Computed values

C₄H₈N₂O₂Se in P1̄, under uniaxial strain of -1.5% in the [010] direction | DSH | theoretical smallest valence-to-conduction band gap at the same k-point 5.109 eV
C24H18N6 in P-1, at 1.5 GPa | r2SCAN meta-GGA | theoretical smallest valence-to-conduction band gap at the same k-point 0.235 eV
Ge3Cl2Br4 in P-3m1 | B3PW91 | theoretical smallest valence-to-conduction band gap at the same k-point 3.519 eV
PbSiO₃ in Pm3̄m | HSE06 hybrid DFT | theoretical smallest valence-to-conduction band gap at the same k-point 4.277 eV | directional harmonic mean hole mass ⟨1/mh*⟩⁻¹ 0.482 m_0
AlInS₂Se in Cmc2₁, ε_biax = +3% in the (010) plane | LMBJ | theoretical smallest valence-to-conduction band gap at the same k-point 2.454 eV
Ba₂GeSe₄ in P2₁/m | HSE06 hybrid DFT | theoretical smallest valence-to-conduction band gap at the same k-point 2.450 eV
Al2TeS4 in C2/m, +1.5% shear strain between [010] and [100] | rMS-RPBEl | theoretical smallest valence-to-conduction band gap at the same k-point 2.046 eV
stannite HgCu₂GeS₄ in I4̄2m | SG4 (remark: doubtful: the gap is so narrow that the bands may be crossed or inverted) | theoretical smallest valence-to-conduction band gap at the same k-point 0.082 eV; vs expt.: HgCu2GeS4 (high-temperature orthorhombic, Pmn21): band gap 1.6 eV
beta′-MoO3 in P21/c, at 1.5 GPa | HSE06 hybrid DFT | theoretical smallest valence-to-conduction band gap at the same k-point 2.978 eV; vs expt.: MoO3 (orthorhombic alpha-MoO3, Pnma): smallest direct gap 3.2 eV (nanostructure, diffuse reflectance spectroscopy)
Ga₂PAs in Cm | GW (G0W0 from r²SCAN) | theoretical smallest valence-to-conduction band gap at the same k-point 2.164 eV; vs expt.: GaP0.5As0.5 (alloy, F-43m): smallest direct gap 2.04 eV (polycrystal, 1e+17 carriers per cm³, 300 K, electroreflectance)
C₁₈H₁₀O₂ in P2₁/c | GW (G0W0 from r²SCAN) | theoretical smallest valence-to-conduction band gap at the same k-point 4.586 eV
K₃SF in Pm3̄m | HSE06 hybrid DFT | theoretical smallest valence-to-conduction band gap at the same k-point 3.412 eV | median optical transition energy 7.141 eV
HgAuCsO₂ in Cmme | HSE06 hybrid DFT | theoretical smallest valence-to-conduction band gap at the same k-point 1.992 eV
C14H4S12 in P21, -2.4% uniaxial strain along [100], other dimensions held | r²SCAN+D4 | theoretical smallest valence-to-conduction band gap at the same k-point 1.355 eV
K₂CsI₃ in P3̄m1 | CAM-B3LYP | theoretical smallest valence-to-conduction band gap at the same k-point 7.480 eV
Ga₂Te₅ in I4/m | RS-DDH | theoretical smallest valence-to-conduction band gap at the same k-point 1.521 eV; vs expt.: Ga2Te5 (I4/m): smallest direct gap 1.36 eV (film, optical absorption corrected for scattering)
C₂HgN₂Se₂ in C2/m | DD-PBE0 | theoretical smallest valence-to-conduction band gap at the same k-point 3.910 eV
AgCuSb₂S₄ in Pmn2₁ | HSE06 hybrid DFT | theoretical smallest valence-to-conduction band gap at the same k-point 1.735 eV
GeFBr in P2₁/m | HSE06 hybrid DFT | theoretical smallest valence-to-conduction band gap at the same k-point 3.383 eV | directional harmonic mean hole mass ⟨1/mh*⟩⁻¹ 0.524 m_0
PtZr₃S₆Se₂ in P3m1 | rev-vdW-DF2 | theoretical smallest valence-to-conduction band gap at the same k-point 0.981 eV
PbZnCdSe₄ in I4̄, at the lattice parameters of CdZnSnSe₄ | HSE06 hybrid DFT | theoretical smallest valence-to-conduction band gap at the same k-point 1.102 eV | directional harmonic mean hole mass ⟨1/mh*⟩⁻¹ 0.260 m_0
Mg₂AsP₇ in P1, under uniaxial strain of -3% in the [001] direction | HSE06 hybrid DFT | theoretical smallest valence-to-conduction band gap at the same k-point 1.131 eV | strain energy 6.942 meV atom⁻¹ | longitudinal stress in uniaxial tension (+) or compression (−) -3.663 GPa
SO3 in P21/c | HSE06+D3(BJ) | theoretical smallest valence-to-conduction band gap at the same k-point 7.599 eV | median optical transition energy 13.17 eV
P₄S₉ in P2₁/c, under uniaxial strain of -2% in the [100] direction | DD-r²SCANH | theoretical smallest valence-to-conduction band gap at the same k-point 4.139 eV